Simulation summary

lead oxide PbO, ultrathin sheet, in-plane uniaxial ε = +3%, ⊥ shortest lattice translation by DFT-PBE -> valence band maximum below the vacuum level 4.51 eV
cadmium selenide CdSe in Fm-3m, cubic, starting from the Pmmn structure by r²SCAN+D3(BJ) -> volume 22.5 Å^3/atom [lab value: CdSe (P63mc): volume 28.05 Å³/atom (diffraction)]
potassium tin selenide K2Sn2Se5 in C2/c, monoclinic, P = 4.5 GPa by DFT-r2SCAN -> longest K bond length in the first coordination shell 4.045 Å, volumetric strain -13.18 %
lithium manganese vanadium oxide Li2MnV3O8 in R3m, rhombohedral, P = 8 GPa by DFT-PBE -> volume 9.7 Å^3/atom
samarium sulfide SmS in Fm-3m, cubic, +2% [110] uniaxial strain, lateral dimensions fixed by DFT-PBEsol -> mean nearest-neighbor separation 2.844 Å, minimum distance from Sm to its nearest neighbors 2.844 Å, longest Sm bond length in the first coordination shell 2.873 Å
Nb3TaAs2P2 in Pmm2, orthorhombic, uniaxially strained by +1.2% along [001] by DFT-PBEsol -> volume 16.4 Å^3/atom
AlBNAs in P-6m2, hexagonal by r²SCAN+D3(BJ)-ATM (remark: doubtful: it relaxed to a cell whose proportions differ from the given one's by over 8%) -> CBM effective mass 0.12 mₑ
tantalum niobium nitride TaNb4N5 in Amm2, orthorhombic by DFT-r2SCAN -> a 2.879 Å, unit-cell parameter b 2.951 Å, lattice constant c 25.55 Å, density 9.526 g/cc, mean nearest-neighbor separation 2.225 Å, minimum distance from N to its nearest neighbors 2.209 Å